Simulation summary

Crystal & Symmetry & Case & experiment & Method & Cell volume per atom [Å³/atom] \\
\hline
CeRhIn & P-62m & - & - & PBEsol & 21.1 \\
monoclinic Sr2WTiO6 & C2/m & -2.4% uniaxial strain along [100] & - & PBEsol & 12.0 \\
triclinic C6Br8O4 & P-1 & at 3 GPa & - & HSE06+D3 & 18.7 \\
tetragonal YCuSi & P4/nmm & at 1.5 GPa & YCuSi (P63/mmc) at ambient pressure: volume = 18.49 Å³/atom (diffraction) & PBEsol & 17.6 \\
Y3Se2S2 & C2/m & - & - & MACE-MPA-0 (machine-learned potential) & 27.1 \\
cubic Mg6SnSiNF & F-43m & -0.8% uniaxial strain along [111] & - & PBEsol & 16.3 \\
hexagonal YPd2Mg3 & P6/mmm & - & - & optB86b-vdW & 19.8 \\
rhombohedral GaS & R-3m & +1% biaxial strain in the (10-10) plane & unstrained GaS (P63/mmc): volume = 21.57 Å³/atom (diffraction) & rev-vdW-DF2 & 22.2 \\
rhombohedral Sb2Al5P4As3 & R3m & - & - & r2SCAN & 24.1 \\
orthorhombic Zr2FeRh & Cmmm & - & - & PBEsol & 16.4 \\
monoclinic ordered Cs0.25Rb0.25K0.5Cl & P2/m & - & - & SCAN+rVV10 & 34.0 \\
C7H7ClN2S & P-1 & at 2 GPa & C7H7ClN2S (P-1) at ambient pressure: volume = 11.51 Å³/atom (100 K, diffraction) & rVV10 & 10.1 \\